Calculated properties

1. RhAsS (P213): r2SCANh calculated band-gap energy 1.95 eV [measured: RhAsS (phase not stated): band gap 1.2 eV]
2. CsHg5Cl11 (C2/m): HSE calculated band-gap energy 3.93 eV
3. ordered TlI₀.₅Br₀.₅ (Amm2): HSE calculated band-gap energy 2.46 eV
4. K2Zr(BO3)2 (R-3m): HSE calculated band-gap energy 5.34 eV
5. K2AuAs (Cmcm): vdW-DF3-opt2 calculated band-gap energy 0.99 eV
6. CaPt₃Al₂ (P6/mmm): GGA-PBE calculated band-gap energy 0.00 eV
7. NaCuTe (P6₃/mmc): HSE calculated band-gap energy 1.69 eV
8. magnesium telluride (F4̄3m): r²SCAN calculated band-gap energy 3.09 eV [measured: band gap 3.5 eV (quoted in the Experimental column of Table 1)]
9. lithium gallate (I4̄2d): HSE calculated band-gap energy 5.08 eV [measured: LiGaO2 (Pna21): band gap 5.6 eV (powder, optical band gap)]
10. BiGeI (R3̄m): rev-vdW-DF2 calculated band-gap energy 0.00 eV
11. indium selenide bromide (R3m): HSE calculated band-gap energy 2.34 eV
12. RePt4 (I4/m): r²SCAN calculated band-gap energy 0.00 eV